DFT results

| crystal | symmetry | system | method | remark | result | measured |
|---|---|---|---|---|---|---|
| AlSeF | P$\bar{1}$ | - | r2SCAN+D3(BJ) | - | volume per atom 19 A^3/atom | - |
| VTaBi$_2$O$_8$ | P2/c | - | SCAN+rVV10 | doubtful: it includes the strain energy of another functional's geometry | ΔE$_f$ -2.2 eV/atom | - |
| Sn$_2$Nb$_2$S$_7$Se | P3m1 | - | rev-vdW-DF2 | - | ΔE$_f$ -0.7 eV/atom | - |
| AlMnB | C2/m | - | GGA-PBEsol | - | calculated E$_{gap}$ 0.0 eV | - |
| cubic SrRuO3 | Pm-3m | - | HSE | - | largest atomic spin magnetic moment 1.402 μB | SrRuO3 (Pnma): ordered moment 1.4 μB (for Ru, neutron powder diffraction) |
| Mo$_4$Ti$_3$Nb$_2$ | P$\bar{3}$m1 | - | rSCAN | - | electronic density of states near the Fermi level (within about 0.2 eV) 1.028 states/eV per atom | - |
| W$_4$Nb$_5$ | I4/mmm | - | MACE-MPA-0 (machine-learned potential) | - | ΔE$_f$ -0.1 eV/atom | - |
| PtZnF$_6$ | P$\bar{3}$1c | - | r²SCAN | - | ΔE$_f$ -2.0 eV/atom | - |
| Ga$_5$CoU | P4/mmm | +2% [001] uniaxial strain | PBEsol+SOC | - | electronic density of states near the Fermi level (within about 0.2 eV) 0.878 states/eV per atom; E$_{strain}$ 3.663 meV per atom; applied uniaxial stress (σ > 0 for tension) 3.376 GPa | - |
| Fe$_6$C$_3$N$_2$ | R$\bar{3}$m | constrained to the Al$_6$C$_3$N$_2$ lattice | HSE | - | electronic density of states near the Fermi level (within about 0.4 eV) 0.266 states/eV per atom; spin polarisation near the Fermi level 4.77 %; largest atomic spin magnetic moment 3.844 μB | - |
| PdNi5 | C2/m | - | EAM (force field) | - | K$_0$ 166 GPa | - |
| Nb$_2$Na$_2$Se$_3$Te | P3m1 | - | GGA-PBEsol | - | ΔE$_f$ -0.9 eV/atom | - |